Task: estimate the r²SCAN result for hexagonal LaAgO$_{2}$ (P6$_{3}$/mmc).
Answer: energy of formation -2.4 eV/atom

Q: What does r²SCAN give for rhombohedral Ca$_{2}$Pd$_{3}$O$_{8}$ (R$\bar{3}$m)?
A: The energy of formation is -1.4 eV/atom.

Q: What does r²SCAN give for tetragonal Ba$_{2}$SrIn$_{2}$O$_{6}$ (I4/mmm)?
A: The energy of formation is -2.4 eV/atom.

Q: What does r2SCAN+rVV10 give for Sc2GeTe4 (C2/m)?
A: The energy of formation is -1.0 eV/atom.

Task: estimate the r2SCAN+U result for spiroffite-type Co$_{2}$Te$_{3}$O$_{8}$.
Answer: energy of formation -1.3 eV/atom
Experimentally, it has a formation enthalpy of -1514 kJ/mol (powder, 298.15 K, acid-solution calorimetry in 5 N HCl).

Q: What does r²SCAN give for antifluorite diiridium phosphide?
A: The energy of formation is -0.5 eV/atom.

Task: estimate the r²SCAN result for rhombohedral Pt$_{3}$Te$_{2}$ (R32).
Answer: energy of formation -0.3 eV/atom

Task: estimate the r2SCAN+U result for tetragonal Mg$_{2}$MoO$_{4}$ (P4$_{1}$22).
Answer: energy of formation -2.6 eV/atom

Q: What does r²SCAN give for Cr3S4-type FeTi$_{2}$S$_{4}$ (C2/m)?
A: The energy of formation is -1.3 eV/atom.

Q: What does r²SCAN give for NaBa2ReO6 (Fm-3m)?
A: The energy of formation is -2.5 eV/atom.

Q: What does r²SCAN give for high-temperature lanthanum orthoborate?
A: The energy of formation is -3.3 eV/atom.

Q: What does r2SCAN+rVV10 give for orthorhombic BN (boron nitride) (Fmm2)?
A: The energy of formation is -1.4 eV/atom.
When BN (phase not stated) is measured, the formation enthalpy is -254 kJ/mol (298 K).

Q: What does r²SCAN give for tetragonal CrSiAsO (P4/nmm)?
A: The energy of formation is -0.7 eV/atom.

Task: estimate the r2SCAN+rVV10 result for orthorhombic ordered SbTe$_{0.5}$S$_{2.5}$ (Cmcm).
Answer: energy of formation -0.1 eV/atom

Q: What does r2SCAN+rVV10 give for rhombohedral NbS$_{2}$ (niobium(IV) sulfide) (R$\bar{3}$m)?
A: The energy of formation is -1.2 eV/atom.
In the lab, NbS2 (phase not stated) shows a formation enthalpy of -1.23 eV/atom (298.15 K).

Task: estimate the r2SCAN+rVV10 result for cubic Hg$_{3}$Se$_{2}$Cl$_{2}$ (I2$_{1}$3).
Answer: energy of formation -0.6 eV/atom

Task: estimate the r²SCAN result for α-nickel sulphide (P6$_{3}$/mmc).
Answer: energy of formation -0.5 eV/atom
In experiments on NiS (P63/mmc), the formation enthalpy is -92.8 kJ/mol (NiAs type, 298 K).

Task: estimate the r2SCAN+rVV10 result for tetragonal Ag$_{2}$ZnSiTe$_{4}$ (I$\bar{4}$2m).
Answer: energy of formation -0.2 eV/atom

Q: What does r2SCAN+rVV10 give for tetragonal CsAgCl$_{3}$ (I4/mmm)?
A: The energy of formation is -1.4 eV/atom.

Task: estimate the r2SCAN+U result for BaV(PO4)2 (C2/m).
Answer: energy of formation -2.8 eV/atom

Q: What does r²SCAN give for monoclinic BaSrPdO$_{3}$ (C2/m)?
A: The energy of formation is -2.2 eV/atom.

Q: What does r²SCAN give for perovskite potassium zinc trifluoride (Pm$\bar{3}$m)?
A: The energy of formation is -2.8 eV/atom.

Task: estimate the r2SCAN+U result for orthorhombic MnGeF$_{4}$ (Pmn2$_{1}$).
Answer: energy of formation -2.5 eV/atom

Task: estimate the r²SCAN result for rhombohedral RbYbO$_{2}$ (R$\bar{3}$m).
Answer: energy of formation -2.7 eV/atom